When the (10-10) surface of PtAl4Si (space group R-3m) (6.1 Å film) is calculated with hybrid DFT (HSE06) (remark: doubtful: it includes the strain energy of another functional's geometry), the γ_surf is 1.3 J m⁻².
When In2Ga3AlAs6 (space group P2) is calculated with SOGGA, the calculated largest energy gap near the Fermi level is 0.337 eV and the calculated E_LUMO − E_HOMO is 0.337 eV.
When copper at the silver position (Cu_Ag) in orthorhombic AgGaSeTe (space group I2_12_12_1) (25% Cu) is calculated with WC, the calculated E_LUMO − E_HOMO is 0.160 eV.
When silicon at the carbon position (Si_C) in monoclinic Y6C2PS3 (space group C2/m) (1 in 6) is calculated with DFT (r2SCAN), the unit-cell parameter a is 6.678 angstrom, the unit-cell parameter b is 11.54 angstrom, the c is 6.789 angstrom, the average distance from the impurity site to the 6 nearest atoms is 2.754 angstrom and the ΔV_atom/V_atom is 2.563 %.
We ran DFT (PBEsol) on orthorhombic Zr4CN2 (space group Imma) and found that its volume is 14 Å³ per atom.
We ran HISS on hexagonal Ti5Sn3 (space group P6_3/mcm) and found that its D(E) averaged from about 0.4 eV below to about 0.4 eV above E_F is 0.448 states/eV per atom.
We ran DFT-LDA on a neutral chlorine antisite on the sulfur site (Cl_S) in a sheet of AlSCl (36-atom cell) (remark: doubtful) and found that its total spin moment m_s of the cell is 0.000 μB and its highest spin magnetic moment among all atomic sites is 0.000 μB.
We ran HSE12s on trigonal BeZnTe2(11-20) (space group P3m1) (6.2 Å film) and found that its calculated band gap is 2.5 eV.
When arsenic at the oxygen position (As_O) (4-fold site) in pyrochlore In2Si2O7 (1 in 28) is calculated with DFT-LDA (remark: doubtful: it includes the strain energy of another functional's geometry), the ΔE_sub is 9.4 eV.
We ran DFT (PBEsol) on a neutral Rh-on-Sn antisite in Rh3Sn (space group P63/mmc) (24-atom cell, Sn-rich) and found that its E_f is 1.9 eV.
In experiments on undoped SnS2 (4-layer polytype, P63mc), the band gap is 2.22 eV (optical absorption). When Mn substituting for Sn in 4H-SnS2 (space group P63mc) (1 in 18) is calculated with HISS, the calculated largest energy gap near the Fermi level is 1.917 eV, the calculated E_LUMO − E_HOMO is 1.917 eV, the total spin moment m_s of the cell is 3 μB and the highest spin magnetic moment among all atomic sites is 3.691 μB.
When rhombohedral Ca4Au2Ge(10-11) (space group R-3m) (12.9 Å film) is calculated with r2SCAN+rVV10, the D(E) averaged from about 0.2 eV below to about 0.2 eV above E_F is 0.411 states/eV per atom.